ordered Hf0.5Zr0.5N [Pmmn], (010)-oriented surface, 4.5 Å thick / r2SCAN meta-GGA / surface energy γ 1.58 J/m2
Nb2Ni2GeSi [Pmc2_1], (110)-oriented surface, 9.8 Å thick / r2SCAN meta-GGA / work function Φ 3.61 eV
MgPd2Au5 [Pbam], Ag_Pd, 1 of 8 replaced / MACE-MPA-0 (machine-learned potential) / substitution energy E_sub 0.37 eV
La3YPo4 [Pm-3m] / HISS (remark: doubtful: the k-mesh, or the interpolation on it, may be too coarse) / electronic density of states near the Fermi level (within about 0.4 eV) 0.674 states/eV per atom
Pd2In [Pnma] / r2SCAN meta-GGA / average volume per atom 16.5 A^3/atom
ZrNbAl4 [F-43m], V_Al^×, 24-atom cell, μi = μi(pure element) / revTPSS (remark: doubtful: it includes the strain energy of another functional's geometry) / E_f 1.04 eV
beta-yttrium pyrosilicate / HISS / calculated max. energy gap near EF 7.546 eV / calculated ε(lowest unoccupied) − ε(highest occupied) 7.546 eV
W4Mn [I4/m] / DFT (PBEsol) / electronic density of states near the Fermi level (within about 0.2 eV) 0.829 states/eV per atom / spin polarization near the Fermi level 39.55 % / arithmetic mean of the Voigt and Reuss shear moduli 125.2 GPa / isotropic Young's modulus in the Voigt–Reuss–Hill (VRH) scheme 328.5 GPa / stiffness matrix element C11 462.6 GPa / stiffness matrix element C12 208.6 GPa
PbBrI [Pnma], Sr_Pb, 1 of 8 replaced / PBE0-1/3 / calculated max. energy gap near EF 4.656 eV / calculated ε(lowest unoccupied) − ε(highest occupied) 4.656 eV
Cu3NbSe3Te [R3m], Sb substituting for Te, 1 in 4 / r2SCAN meta-GGA (remark: doubtful: two programs disagree under PBEsol) / average distance from the dopant site to its 4 nearest neighbors 2.617 Å
KAgZrF6 [P312], He_i^×, 27-atom cell, μi = μi(pure element) / r2SCAN meta-GGA / E_f 0.05 eV
LaPd2Ga [R-3m], (11-20)-oriented surface, 8.8 Å thick / HSE06 hybrid DFT / work function Φ 3.73 eV
CrMn2Ga [P4/mmm], (110)-oriented surface, 4.0 Å thick / HSE06 hybrid DFT / calculated band gap 0.00 eV
CuAu-ordered CuInS2 [P-4m2], Hg substituting for In, 1 in 8 / SevenNet-0 (machine-learned potential) / substitution energy E_sub 1.11 eV
ordered Sn0.8Ge0.2Se2 [C2/m], 2D sheet, 1L / r2SCAN+D3(BJ)-ATM / energy of cleavage 0.24 J/m2
InGa2As2Sb [Imm2], (100)-oriented surface, 6.3 Å thick / HSE06 hybrid DFT / calculated smallest valence-to-conduction band gap at the same k-point 1.223 eV
silicon dioxide [P2_12_12_1] / r2SCAN meta-GGA / a-axis length 6.926 Å / cell length b 7.049 Å / lattice parameter c 7.049 Å; vs observed: a = 7.09, b = 7.22, c = 7.3 Å (diffraction, on the paper's own axes)
TaNiGe [Pnma], (001)-oriented surface, 7.1 Å thick / r2SCAN+rVV10 / calculated band gap 0.00 eV
MgCr3Fe2O8 [R3m], neutral O vacancy (next to 2 Cr and 2 Fe), 28-atom cell, from the pure elements / r2SCAN meta-GGA (remark: doubtful: the reference from which the result counts may be unsound) / E_f 5.03 eV
NaBa4Ta3O12 [Im-3m] / MACE-MPA-0 (machine-learned potential) / arithmetic mean of the Voigt and Reuss shear moduli 77.28 GPa / isotropic Young's modulus in the Voigt–Reuss–Hill (VRH) scheme 191.1 GPa / stiffness matrix element C11 225.4 GPa / stiffness matrix element C12 68.59 GPa / stiffness matrix element C44 76.53 GPa / isotropic Poisson ratio (VRH) 0.236
ordered CdS0.8Te0.2 [I-4m2], (100)-oriented surface, 8.5 Å thick / r2SCAN meta-GGA / surface energy γ 0.38 J/m2
Rb2PdAgF6 [I4/mmm] / HSE06 hybrid DFT (remark: doubtful: a missing or small moment may come from starting with too little spin, or none) / electronic density of states near the Fermi level (within about 0.4 eV) 0.216 states/eV per atom
SrRuIrGa2 [I-4m2], (100)-oriented surface, 8.5 Å thick / DFT (PBEsol) / electronic density of states near the Fermi level (within about 0.2 eV) 0.819 states/eV per atom
InGaP2 [P3m1], (11-20) surface, 8.0 Å film / rev-vdW-DF2 (remark: doubtful: it includes the strain energy of another functional's geometry) / surface energy γ 0.68 J/m2